Simulation summary

- ordered Sc₀.₅Al₀.₅N in Pmc2₁: PBEsol lattice constant a 3.397 Å, b 6.101 Å, lattice parameter c 4.517 Å, mass density 3.546 g/cc, mean nearest-neighbour distance 1.937 Å, mean Al–neighbor distance (4 nearest neighbors) 1.940 Å
- VRuNiPt in Pmmm: r2SCAN lattice constant a 3.560 Å, b 3.726 Å, lattice parameter c 3.923 Å, mass density 12.95 g/cc, mean nearest-neighbour distance 2.577 Å, mean Ni–neighbor distance (12 nearest neighbors) 2.644 Å
- VZnCd2 in P4/mmm: PBEsol lattice constant a 4.026 Å, lattice parameter c 4.070 Å, mass density 8.587 g/cc, mean nearest-neighbour distance 2.847 Å, mean V–neighbor distance (12 nearest neighbors) 2.857 Å
- PbAt₂, isolated sheet, 180°-twisted bilayer with At directly above non-interfacial At: r2SCAN+rVV10 lattice constant a 4.612 Å, mean nearest-neighbour distance 3.317 Å, distance between the outermost atomic planes 11.27 Å, vertical separation of the two layer centers 7.314 Å
- Mg₂Co₂Ga₃ in C2/m: r2SCAN lattice constant a 9.360 Å, b 3.726 Å, lattice parameter c 6.635 Å, mass density 5.887 g/cc, mean nearest-neighbour distance 2.446 Å, β angle of the conventional unit cell 113.7 deg
- iron dichloride (FeCl₂), isolated sheet, untwisted bilayer, Cl over a subsurface Cl site of the other layer: r2SCAN+rVV10 lattice constant a 3.496 Å, mean nearest-neighbour distance 2.451 Å, distance between the outermost atomic planes 8.643 Å, vertical separation of the two layer centers 5.860 Å
- USb2O6 in C2/m: r2SCAN+D3(BJ) lattice constant a 13.57 Å, b 3.978 Å, lattice parameter c 5.090 Å, mass density 7.194 g/cc, mean nearest-neighbour distance 1.935 Å, β angle of the conventional unit cell 104.0 deg [experiment: a = 13.49, b = 4.003, c = 5.142 Å (crystal structure determination, on the paper's own axes)]
- LiCa2CuO4 in P4/mmm: HSE06 lattice constant a 5.387 Å, lattice parameter c 3.170 Å, mass density 3.874 g/cc, mean nearest-neighbour distance 2.011 Å, mean Ca–neighbor distance (8 nearest neighbors) 2.479 Å
- MnP-type PdSi in Pnma: r2SCAN lattice constant a 5.570 Å, b 3.462 Å, lattice parameter c 6.124 Å, mass density 7.565 g/cc, mean nearest-neighbour distance 2.435 Å, mean Pd–neighbor distance (10 nearest neighbors) 2.666 Å [experiment: a = 5.65, b = 3.4, c = 6.15 Å (powder, X-ray diffraction, on the paper's own axes), density 7.69 g/cm³]
- La₂AgPb in Fm3̄m: r2SCAN lattice constant a 7.848 Å, mass density 8.147 g/cc, mean nearest-neighbour distance 3.398 Å, mean Ag–neighbor distance (8 nearest neighbors) 3.398 Å
- GaTeSiAs, isolated sheet, 180°-twisted bilayer, Te-on-As stacking: HSE06+D3 lattice constant a 3.845 Å, mean nearest-neighbour distance 2.453 Å, distance between the outermost atomic planes 13.72 Å, vertical separation of the two layer centers 8.958 Å
- hcp Al in P63/mmc: r2SCAN lattice constant a 2.822 Å, lattice parameter c 4.642 Å, mass density 2.799 g/cc, mean nearest-neighbour distance 2.822 Å, mean Al–neighbor distance (12 nearest neighbors) 2.829 Å [experiment: Al (cubic, Fm-3m): density 2.702 g/cm³]
- Rb₆TeSe₅ in P31m: r2SCAN lattice constant a 9.486 Å, lattice parameter c 6.296 Å, mass density 3.503 g/cc, mean nearest-neighbour distance 2.993 Å, mean Rb–neighbor distance (6 nearest neighbors) 3.553 Å
- TaNbCSe₂, isolated sheet, 180°-twisted bilayer, Se-on-C stacking: r2SCAN+D3(BJ) lattice constant a 3.321 Å, mean nearest-neighbour distance 2.386 Å, distance between the outermost atomic planes 14.87 Å, vertical separation of the two layer centers 9.000 Å
- BaLi₂Ga in R3̄m: r2SCAN lattice constant a 4.685 Å, lattice parameter c 17.06 Å, mass density 3.394 g/cc, mean nearest-neighbour distance 2.871 Å, mean Li–neighbor distance (6 nearest neighbors) 2.787 Å
- LaPdGa₂Si in Imm2: r2SCAN lattice constant a 4.223 Å, b 4.239 Å, lattice parameter c 10.60 Å, mass density 7.225 g/cc, mean nearest-neighbour distance 2.645 Å, mean Si–neighbor distance (5 nearest neighbors) 2.508 Å